First-principles data

orthorhombic Ta3WVC5 [Imm2, no. 44], +1% biaxial strain in the (001) plane
functional: DFT (PBEsol)
lattice parameter a: 3.120 Å
b: 4.416 Å
cell length c: 15.36 Å
calculated density: 13.14 g/cm3
mean nearest-neighbour distance: 2.177 Å
shortest C–neighbor distance in the first coordination shell: 2.148 Å

cubic perovskite PbMoO3, at 6 GPa
functional: DFT (PBEsol)
lattice parameter a: 3.939 Å
calculated density: 9.542 g/cm3
mean nearest-neighbour distance: 2.133 Å
shortest O–neighbor distance in the first coordination shell: 1.969 Å
longest O bond length in the first coordination shell: 1.969 Å
ΔV/V0: -2.683 %
experiment: PbMoO3 (Pm-3m) at ambient pressure: a = 3.999 Å (neutron powder diffraction at room temperature)

aurostibite (gold diantimonide)
functional: DFT (PBE)
lattice parameter a: 6.781 Å
calculated density: 9.385 g/cm3
mean nearest-neighbour distance: 2.813 Å
experiment: a = 6.658 Å, density 9.91 g/cm³ (aurostibite, from X-ray cell)

Sb2S2Te [I4/mmm], at 3 GPa
functional: DFT (PBE)
lattice parameter a: 4.457 Å
cell length c: 12.35 Å
calculated density: 5.892 g/cm3
mean nearest-neighbour distance: 2.832 Å
shortest Te–neighbor distance in the first coordination shell: 3.559 Å
longest Te bond length in the first coordination shell: 3.808 Å

hexagonal ordered Ta0.5Nb0.5P [P-6m2, no. 187], at 16 GPa
functional: r2SCAN meta-GGA
lattice parameter a: 3.228 Å
cell length c: 6.567 Å
calculated density: 9.409 g/cm3
mean nearest-neighbour distance: 2.483 Å
shortest P–neighbor distance in the first coordination shell: 2.483 Å
longest P bond length in the first coordination shell: 2.484 Å

Y2MnCoO6 [P-6m2], +2% biaxial strain in the (11-20) plane
functional: DFT (PBEsol)
remark: not the ground state
lattice parameter a: 3.542 Å
cell length c: 11.50 Å
calculated density: 5.262 g/cm3
mean nearest-neighbour distance: 1.969 Å
shortest O–neighbor distance in the first coordination shell: 1.858 Å
longest O bond length in the first coordination shell: 2.027 Å

Ni3S4 [Fd-3m], +3% uniaxial strain along [111]
functional: r2SCAN meta-GGA
lattice parameter a: 9.430 Å
calculated density: 4.826 g/cm3
mean nearest-neighbour distance: 2.205 Å
shortest S–neighbor distance in the first coordination shell: 2.171 Å
longest S bond length in the first coordination shell: 2.284 Å
average strain perpendicular to the loading direction: -0.921 %
experiment: unstrained Ni3S4 (Fd-3m): a = 9.48 Å; unstrained Ni3S4 (cubic, Fd-3m): density 4.77 g/cm³ (298 K)

MgCu2-type ZrV2
functional: r2SCAN meta-GGA
lattice parameter a: 7.331 Å
calculated density: 6.510 g/cm3
mean nearest-neighbour distance: 2.741 Å
shortest Zr–neighbor distance in the first coordination shell: 3.039 Å
longest Zr bond length in the first coordination shell: 3.175 Å
experiment: a = 7.439 Å (C15), density 6.4 g/cm³